First-principles data

Q: What does DD-r2SCANH give for GaCuBeS3 (space group Cc) (in the unit cell of BeCuGaSe3)?
A: The calculated lowest direct bandgap is 2.100 eV.

Q: What does vdW-DF-cx give for antifluorite Mg2C (+1% uniaxial deformation along [111])?
A: The calculated band gap is 0.68 eV.

Task: estimate the HSE06 result for Zn2Pb3Te5 (space group R-3m).
Answer: calculated band gap 0.00 eV

Task: estimate the SevenNet-l3i5 (machine-learned potential) result for Al4Mo3 (space group I4/mmm) (in the unit cell of Fe3Al4).
Answer: C44 131.9 GPa and Poisson's ratio (Voigt–Reuss–Hill average) 0.408

Task: estimate the r²SCAN result for ScGa3Al3N7 (space group Cm) (-4.5% uniaxial strain along [010]).
Answer: hole eff. mass (directional harmonic avg.) 0.898 m₀, total energy per atom referenced to zero strain 23.12 meV per atom and tension-positive uniaxial stress -14.67 GPa

Task: estimate the PET-OMat-S (machine-learned potential) result for Ta2MoCo8Ni (space group P3m1).
Answer: volume 12.1 Å³/atom

Q: What does PBEsol give for CrBaO4 (space group I41/a) (under 2.5 GPa)?
A: The calculated band gap is 2.52 eV.
When CrBaO4 (Pnma) at ambient pressure is measured, the band gap is 2.63 eV (powder, UV-visible diffuse reflectance).

Task: estimate the PET-OMAD-S (machine-learned potential) result for TlPd5Sb (space group P4/mmm).
Answer: formation energy from the elements -0.34 eV per atom